ordered Hf0.25Zr0.75O2 in P-42m by DFT (PBEsol) -> static dielectric constant 54.1
Sc2AlN3 in I4/mmm, +2% uniaxial strain along [110] by SevenNet-0+D3(BJ) (machine-learned potential) -> lowest zone-center optical phonon frequency (negative if imaginary) -153.3 cm-1
alpha-OPb in P4/nmm by DFT-LDA -> lowest zone-center optical phonon frequency (negative if imaginary) 86.68 cm-1
ScVZn2 in P4/mmm, using the ScVCu2 cell parameters by DFT (PBEsol) -> average distance from each atom to its closest neighbor 2.626 Å, mean bond length between the Zn site and its 13 nearest neighbours 2.806 Å
HfZrS4, sheet, -1% biaxial strain in its plane by DFT-LDA -> electron affinity χ 5.55 eV
C2Cr3N in P-62m by DFT (PBE) (remark: doubtful) -> D(E) averaged from about 0.2 eV below to about 0.2 eV above EF 0.405 states/eV per atom
SiSe2 in P42/mnm by PET-OMat-S+D3(BJ) (machine-learned potential) -> lowest zone-center optical phonon frequency (negative if imaginary) -111.6 cm-1
ordered Ge0.625Si0.375 in P3m1, -2.4% [11-20] uniaxial strain by DFT-LDA -> cell volume per atom 20.6 Å^3/atom
CrFeLa2O6 in R-3 by MACE-MPA-0 (machine-learned potential) (remark: without LO-TO splitting) -> maximum zone-center phonon frequency (no LO-TO splitting) 560 cm-1
KSrCO3F in P-6m2 by hybrid DFT (HSE06) -> calculated band gap 5.81 eV [measured: optical gap 6.36 eV (single crystal, UV transmission cut-off wavelength)]
ordered W0.5Mo0.5O3 in Amm2 by PET-MAD-S 1.6 (machine-learned potential) -> cell volume per atom 14.1 Å^3/atom
cubic O3SrTi in Pm-3m, using the BaTiO3 cell parameters by DFT (PBEsol) (remark: doubtful) -> lowest zone-center optical phonon frequency (negative if imaginary) -204.7 cm-1